Computed values

| formula | space group | case | experiment | functional | volume per atom [Å³ per atom] |
|---|---|---|---|---|---|
| ordered Hf0.5Zr0.25Ti0.25O2 | Pm | -1.2% uniaxial deformation along [001] | - | PET-OMAD-S+D3(BJ) (machine-learned potential) | 10.8 |
| GaB5N3Sb3 | C2 | - | - | PET-OMAD-S+D3(BJ) (machine-learned potential) | 17.2 |
| cesium potassium hafnium fluoride (CsKHfF6) | P3m1 | under biaxial strain of -1.2% in the (0001) plane | - | DFT (PBE) | 18.6 |
| Pb2TiSiO6 | P4/mmm | at 5 GPa | - | DFT (PBE) | 11.2 |
| NaPSeTe | P3m1 | at 4.5 GPa | - | MACE-MPA-0 (machine-learned potential) | 28.2 |
| Pb3Zr2TiO9 | Amm2 | - | - | MACE-MPA-0 (machine-learned potential) | 14.5 |
| fcc Ag | - | - | volume = 17.05 Å³/atom (293 K, diffraction) | EAM (force field) | 17.1 |
| cadmium tin sulfide (CdSnS2) | P4mm | at 0.5 GPa | - | DFT-LDA | 21.8 |